| formula | space group | system | method | remark | calculated smallest direct gap [eV] | expt. |
|---|---|---|---|---|---|---|
| Al1 N3 Sc2 | Immm | - | LAK | - | 2.281 | - |
| Hf3N4 | Fd-3m | - | HSE06@PBE | - | 2.178 | Hf3N4 (cubic Th3P4 type, I-43d): band gap 1.8 eV (nearly direct; spectroscopy combined with theory, soft X-ray spectroscopy) |
| Ge3 N8 Si2 Sn1 | Pm | - | HSE06@PBE | - | 3.882 | - |
| Ge2 N8 Si3 Sn1 | Pm | biaxially strained by +3.6% in the (001) plane, cell otherwise fixed | PBE0@PBE | - | 4.202 | - |
| Hg1 Pb1 Se2 | - | 2D sheet, in-plane ε<sub>xx</sub> = ε<sub>yy</sub> = -0.75% | HSE03 | - | 0.948 | - |
| As1 Cl1 Ga1 Li1 | I2<sub>1</sub>2<sub>1</sub>2<sub>1</sub> | under biaxial strain of +2% in the (010) plane | HSE06@PBE | - | 1.914 | - |
| Mg3 P2 | P-3m1 | biaxially strained by +1% in the (0001) plane, cell otherwise fixed | r²SCAN | - | 2.249 | unstrained Mg3 P2 (Ia-3): band gap 1.6 eV (approximate value) |
| ordered Ge<sub>0.5</sub>Si<sub>2.5</sub>N<sub>4</sub> | R-3m | under biaxial strain of -2% in the (0001) plane | HSE06@PBE | - | 3.970 | - |
| Ag2BiAsS4 | C2/m | - | GGA-PBEsol | doubtful: the gap is so narrow that the bands may be crossed or inverted | 0.523 | - |
| ordered GaTe<sub>0.5</sub>Se<sub>0.5</sub> | P-3m1 | - | GW (G0W0 from PBE) | - | 1.070 | GaTe0.5Se0.5 (alloy, monoclinic, C2/m): band gap 1.8 eV (nanostructure, photoluminescence) |
| Al2 Ga1 In2 P5 | R3m | +2.4% [1-100] uniaxial strain | r²SCAN | - | 1.356 | - |
| Mg2Ge2N3Cl3 | R3 | +3.6% biaxial strain in the (10-10) plane | DFT-LDA | - | 1.460 | - |
| Cl3 Ge2 N3 Zn2 | R3 | - | HSE06@PBE | - | 2.485 | - |
| zinc-blende ZnS | - | - | PBE0@PBE | - | 4.149 | band gap 3.6 eV (β, 0 K) |
| alpha-quartz SiO<sub>2</sub> | - | +2% [0001] uniaxial strain | HSE06@PBE | - | 7.912 | unstrained SiO2 (P42/mnm): optical gap 8.75 eV (single crystal, 290 K, optical absorption threshold) |
| Al1 Ga2 Sb3 | Imm2 | - | HSE06@PBE | - | 0.786 | - |
| In1 O4 Sc1 Zn1 | R3m | in the unit cell of InGaZnO<sub>4</sub> | GGA-PBEsol | - | 2.109 | - |
| ilmenite-type ZnSnO<sub>3</sub> | - | - | GGA-PBE | - | 1.419 | optical gap 3.7 eV (at an unstated temperature, by optical absorption) |
| Ru1 Se2 | Pnnm | - | PBE+D3(BJ) | - | 1.134 | - |
| Cu1 N2 Rb1 Ti1 | P-4m2 | -1.5% [100] uniaxial strain | GGA-PBE | - | 1.131 | - |
| 15R-SiC | - | - | BLYP+D3(BJ) | - | 3.543 | SiC (cubic, F-43m): smallest direct gap 6.0 eV (300 K) |
| Pt1 Si1 Ti1 | F-43m | - | GW (G0W0 from PBE) | - | 2.308 | - |
| double perovskite Ba<sub>2</sub>ScNbO<sub>6</sub> | - | under biaxial strain of -0.8% in the (001) plane | HSE | - | 4.231 | - |
| Cl1 H2 Li1 O1 | Cmcm | - | HSE | - | 6.819 | - |
| Li4MoCrO8 | Amm2 | - | GGA-PBEsol | - | 2.857 | - |
| Al2 La1 Lu1 O6 | I-42m | - | HSE | - | 5.396 | - |
| ordered Ga<sub>0.25</sub>Sc<sub>0.75</sub>N | P-43m | - | GW (G0W0 from PBE) | - | 3.012 | - |
| Cl1 F3 | Cmc2<sub>1</sub> | - | GW (G0W0 from PBE) | - | 6.325 | - |
| HfWO5 | Pm | +1.2% shear strain between [010] and [001] | r²SCAN | - | 2.112 | - |
| Ba2 Ce1 O6 Zr1 | P4/mmm | - | HSE | - | 4.450 | - |
| ordered Mg<sub>0.5</sub>Zn<sub>0.5</sub>O | P3m1 | under biaxial strain of +1.5% in the (11-20) plane | revPBE | - | 1.763 | Mg0.5Zn0.5O (alloy, P63mc): band gap 4.5 eV (film) |
| Al5 As4 In1 P2 | Pmm2 | - | r²SCAN | - | 1.726 | - |